DFT results

## rhombohedral BiFeO3 [R3c], uniaxially strained by +2% along [0001]
SCAN results
largest spin moment on one atom: 3.958 μB
experiment: unstrained BiFeO3 (perovskite, R3c): ordered moment = 3.7 μB (for Fe, neutron diffraction)

## EuMnSb2 [I4/mmm]
PW91 results
remark: not the ground state
largest spin moment on one atom: 6.687 μB

## Ti2WFe9 [R3m]
DFT-PBE results
largest spin moment on one atom: 2.040 μB

## MgCo3V4O12 [C2/m]
PBE+U results
largest spin moment on one atom: 2.670 μB

## MnZnTe2 [Cm], +1.5% biaxial strain in the (010) plane, other dimensions held
DFT-PBE results
largest spin moment on one atom: 4.066 μB
energy relative to the unstrained cell: 3.387 meV/atom
mean in-plane stress, positive in tension: 1.350 GPa

## Ca3VSe4 [Pm-3m]
DFT-PBEsol results
remark: doubtful
largest spin moment on one atom: 2.620 μB

## MgNiO2 [R-3m]
DFT-PBEsol results
largest spin moment on one atom: 1.511 μB

## KFeSe2 [C2/c], biaxial ε_∥ = -1%, (001) plane
DFT (r2SCAN) results
largest spin moment on one atom: 3.329 μB
energy relative to the unstrained cell: 0.635 meV/atom
mean in-plane stress, positive in tension: -0.373 GPa
experiment: unstrained KFeSe2 (C2/c): ordered moment = 3 μB (powder, for Fe, neutron diffraction)